First-principles data

DFT (LDA) run on tetragonal ordered Mg0.2Zn0.8O (space group I-4, No. 82) finished: volume per atom = 11.4 Å³/atom
DFT (LDA) run on rhombohedral sodium gallium indium chloride NaGaIn2Cl6 (space group R-3, No. 148) finished: volume per atom = 23.6 Å³/atom
DFT-HSE06 run on monoclinic bismuth niobium oxide BiNbO4 (space group C2/c, No. 15), under biaxial strain of +2% in the (001) plane finished: volume per atom = 13.4 Å³/atom; vs experiment: unstrained BiNbO4 (P-1): volume 13.55 Å³/atom (diffraction)
Tersoff (force field) run on SiC (space group P3m1), +1.5% biaxial strain in the (11-20) plane finished: volume per atom = 10.3 Å³/atom; vs experiment: unstrained SiC (R3m): volume 10.33 Å³/atom (diffraction)